[PBEsol] tetragonal YbAsO4 (I41/amd), uniaxial strain ∥ [001]: -1.5% (remark: 4f levels left out): harmonic mean of the directional hole effective masses = 2.612 mₑ, strain energy = 2.672 meV/atom, σ_uniaxial (tensile > 0) = -4.439 GPa
[LDA] monoclinic C32H22O2 (P21/c), pressurized to 2 GPa: harmonic mean of the directional hole effective masses = 0.674 mₑ
[rev-vdW-DF2] hexagonal WSe2 (P-6m2), pressurized to 0.5 GPa: harmonic mean of the directional hole effective masses = 0.974 mₑ; vs lab value: WSe2 (single layer, P63/mmc): hole mass = 0.54 m_e (monolayer, film, ARPES)
[HLE17] cubic Pb2AlTaO6 (Fm-3m): harmonic mean of the directional hole effective masses = 0.560 mₑ, median photon energy hν for optical transitions = 6.838 eV
[PBEsol] monoclinic GaAlBAs3 (Cm): harmonic mean of the directional hole effective masses = 0.172 mₑ, Voigt–Reuss–Hill shear modulus = 54.77 GPa, aggregate Young's modulus Y (VRH) = 135.5 GPa, Poisson's ratio νH in the Hill approximation = 0.237, Vickers hardness HV from an empirical formula = 8.270 GPa
[BEEF-vdW] Au2SnS2Se (Cmc21) (remark: doubtful: it relaxed to a cell whose proportions differ from the given one's by over 8%): harmonic mean of the directional hole effective masses = 1.452 mₑ
[rVV10] C6N6O3 (P21), +2.25% biaxial strain in the (001) plane, other dimensions held (remark: doubtful): harmonic mean of the directional hole effective masses = 4.923 mₑ
[r²SCAN] monoclinic Cu2SiS3 (Cc): harmonic mean of the directional hole effective masses = 0.716 mₑ
[r²SCAN] tetragonal Ba2PH (P4/nmm): harmonic mean of the directional hole effective masses = 0.498 mₑ, Voigt–Reuss–Hill shear modulus = 12.70 GPa, aggregate Young's modulus Y (VRH) = 34.19 GPa, elastic stiffness constant C11 = 46.79 GPa, elastic stiffness constant C12 = 41.59 GPa
[r²SCAN] LiSc2BiO6 (R3), R3 order with 12% unlike pairs (remark: doubtful): harmonic mean of the directional hole effective masses = 4.599 mₑ
[LDA] monoclinic C2H4N2S2 (P21/c), pressurized to 4 GPa (remark: doubtful): harmonic mean of the directional hole effective masses = 2.133 mₑ
[HSE06+D3(BJ)] C18H10Cl2O2S2 (P-1), at 4.5 GPa (remark: doubtful): harmonic mean of the directional hole effective masses = 2.639 mₑ